First-principles data

When Fe3Si (Fm-3m) is measured, the C44 is 135 GPa (single crystal, 293 K, ultrasonic). We ran rev-vdW-DF2 on gupeiite (triiron silicide) and found that its elastic stiffness c33 is 304 GPa, its elastic stiffness c44 is 149 GPa and its elastic stiffness c66 is 149 GPa.
As measured, Ag2In2GeSe6 (Cc) has a = 12.692, b = 7.492, c = 12.644 Å (on the paper's own axes). When Ag2In2GeSe6 [Cc] is calculated with r2SCAN meta-GGA, the lattice constant a is 12.887 Å, the length of lattice vector b is 7.596 Å, the lattice parameter c is 12.815 Å and the interaxial angle β is 109.43 degrees.
When indium(I) iodide [Cmcm] (geometry from r2SCAN plus rVV10 nonlocal correlation) is calculated with G0W0 from PBE, the theoretical band-gap energy is 1.77 eV.
When SbSBr (Pnma) is measured, the optical gap is 2.2 eV (approximate, light absorption). We ran r2SCANh on antimony sulfobromide [Pnma] and found that its theoretical lowest direct bandgap is 2.65 eV.
When Cd2SiO4 (Fddd) is measured, the bulk modulus is 119.5 GPa (thenardite structure, high-pressure structure refinement). When Cd2SiO4 [Fddd] is calculated with r2SCAN, Reuss's bound at 300 K, the incompressibility is 116 GPa.
In the lab, Ti (P63/mmc) shows a longitudinal speed of sound of 6100 m/s (298 K), a transverse speed of sound of 3.12 km/s (at room temperature) and a Debye temperature of 430 K (approximate value). When α-titanium is calculated with DFT (PBEsol), the longitudinal elastic wave velocity is 6.19 km/s, the transverse sound velocity is 3.15 km/s and the T_Debye is 411 K.
In the lab, RuS2 (Pa-3) shows a formation enthalpy of -47 kcal/mol (298 K). We ran DFT-LDA on laurite (ruthenium disulfide) and found that its E_form is -0.77 eV atom⁻¹.
We ran PBE0 on BaTm2ZnO5 [Pnma] (remark: 4f levels left out) and found that its theoretical lowest direct bandgap is 5.48 eV.